First-principles data

zinc-blende BeS in F-43m, -1.5% biaxial strain in the (111) plane by PBEsol → CBM effective mass 0.35 m_0
trigonal Ca$_{2}$SeF$_{2}$ in P$\bar{3}$m1, No. 164 by PBEsol (remark: doubtful) → hole conductivity effective mass (directional harmonic mean) 0.846 m_0
orthorhombic Mn$_{7}$Ni in Pmmm, No. 47 by PBEsol (remark: doubtful) → mean atomic volume 10.5 Å^3/atom
orthorhombic CrFI$_{2}$ in Immm, No. 71 by LDA → calculated bandgap energy 0.00 eV
orthorhombic SeO$_{2}$Cl$_{2}$ in Fdd2, No. 43 by BLYP+D3(BJ) (remark: doubtful: it relaxed to a cell whose proportions differ from the given one's by over 8%) → hole conductivity effective mass (directional harmonic mean) 3.191 m_0
cubic Pb$_{2}$CdSeO$_{6}$ in Fm$\bar{3}$m, No. 225 by SevenNet-0 (machine-learned potential) → ΔE$_{f}$ -0.87 eV per atom
tetragonal Sr$_{3}$Ge$_{2}$O$_{7}$ in I4/mmm, No. 139, +3% uniaxial strain along [110] by PBEsol+D3 → calculated bandgap energy 1.19 eV
tetragonal MnCu$_{4}$Hg$_{5}$ in P4/mmm, No. 123 by PBEsol+DMFT → largest lasting magnetic moment of any d shell in the paramagnetic regime 3.578 Bohr magnetons, largest instantaneous d-shell magnetic moment 3.674 Bohr magnetons
trigonal Ca$_{3}$Ga$_{3}$Sn$_{2}$VO$_{14}$ in P321, No. 150, on the lattice of Ca3Al3Sn2VO14 by PBEsol → median optical excitation energy 6.579 eV
hexagonal U$_{2}$Co$_{3}$Si in P6$_{3}$/mmc, No. 194 by OFR2 → magnetic moment per atom 0.07 μ_B/atom
rhombohedral SrPtBr$_{6}$ in R$\bar{3}$, No. 148, on the lattice of SrNiBr6 by HSE06 → elastic stiffness c33 48.24 GPa, elastic stiffness c44 13.52 GPa, Hill-averaged Poisson ratio 0.334, polycrystalline longitudinal elastic wave velocity v$_{l}$ 2.852 km/s, aggregate shear-wave velocity V$_{S}$ 1.423 km/s, Debye temperature from elastic constants 153.2 K
monoclinic AlGaO$_{3}$ in C2/c, No. 15, +1.6% biaxial strain in the (001) plane by SOGGA → CBM effective mass 0.31 m_0
monoclinic Cd$_{2}$Sn$_{3}$O$_{8}$ in C2/m, No. 12 by r2SCAN → mean atomic volume 13.7 Å^3/atom
half-Heusler TiPtGe in F-43m, +1.5% uniaxial strain along [110] by HSE06 → crystal density 9.993 g cm⁻³, ⟨d$_{NN}$⟩ 2.565 Å, shortest Pt–neighbor distance in the first coordination shell 2.564 Å, maximum first-shell bond length around platinum 2.582 Å, average Poisson strain -0.443 %
rhombohedral Ni$_{3}$ZnO$_{7}$ in R$\bar{3}$, No. 148, -1% biaxial strain in the (0001) plane by DD-RSH-CAM → calculated direct band gap 3.225 eV
HfGeO4 in Cmmm by MACE-MPA-0 (machine-learned potential) → bulk modulus B 195 GPa; vs experiment: HfGeO4 (I41/a): bulk modulus 242 GPa (high-pressure angle-dispersive powder X-ray diffraction)
MgHg2Te3 in Cc by TM → mean atomic volume 34.2 Å^3/atom
rhombohedral RbNa$_{2}$P in R3m, No. 160, on the lattice of CsNa2P by PBEsol → calculated bandgap energy 0.00 eV
Pd4Ni3Sn2 in C2/m by HSE06 → calculated bandgap energy 0.00 eV
cubic PtS in Fm$\bar{3}$m, No. 225 by PET-OMat-S (machine-learned potential) → mean atomic volume 16.2 Å^3/atom; vs experiment: PtS (P42/mmc): volume 18.36 Å³/atom (diffraction)
trigonal W$_{3}$TiC$_{2}$Ge$_{2}$ in P3m1, No. 156 by HSE06 → mean atomic volume 13.1 Å^3/atom
zinc-blende SiGe in F-43m, -2.4% uniaxial strain along [001] by HSE06 → calculated direct band gap 2.454 eV, E$_{strain}$ 4.644 meV per atom, uniaxial stress (tension positive) -2.841 GPa
orthorhombic Pb$_{2}$ZrSnO$_{6}$ in Pmm2, No. 25 by HSE06 → CBM effective mass 0.35 m_0
orthorhombic Ge$_{2}$Si$_{3}$ in Imma, No. 74 by TM → calculated direct band gap 0.394 eV
orthorhombic InAl$_{2}$P$_{3}$ in Imm2, No. 44, on the lattice of InAl2As3 by SevenNet-0+D3(BJ) (machine-learned potential) → bulk modulus B 44 GPa
Cd3HgSe4 in Pmm2 by r2SCAN → ΔE$_{f}$ -0.62 eV per atom
Pt2CoNiGe2 in P-4m2 by HSEsol → calculated bandgap energy 0.00 eV
tetragonal Ti$_{3}$RuCoCu in I4/mmm, No. 139 by PBEsol+DMFT → largest lasting magnetic moment of any d shell in the paramagnetic regime 0.506 Bohr magnetons, largest instantaneous d-shell magnetic moment 1.635 Bohr magnetons, quasiparticle mass renormalization 1.456
tetragonal SnZrTi$_{2}$O$_{8}$ in P422, No. 89 by HSE06 → calculated direct band gap 2.831 eV, median optical excitation energy 8.020 eV
monoclinic PtS$_{2}$O$_{8}$ in C2/m, No. 12 by TASK → photon energy at which the absorption coefficient reaches 10 μm⁻¹ 3.305 eV, R(589 nm) 13.34 %, index of refraction n for 589 nm light 2.151, 589 nm extinction coefficient 0.000, index of refraction n for 193 nm light 1.331, 193 nm extinction coefficient 0.589
monoclinic Ga$_{2}$PAs in Cm, No. 8, +3% biaxial strain in the (010) plane by HSE06 → calculated direct band gap 1.394 eV; vs experiment: GaP0.5As0.5 (alloy, F-43m): smallest direct gap 2.04 eV (polycrystal, 1e+17 carriers per cm³, 300 K, electroreflectance)
tetragonal TiW$_{2}$Mn in P4/nmm, No. 129, +1.2% biaxial strain in the (001) plane by r2SCAN → mean atomic volume 14.8 Å^3/atom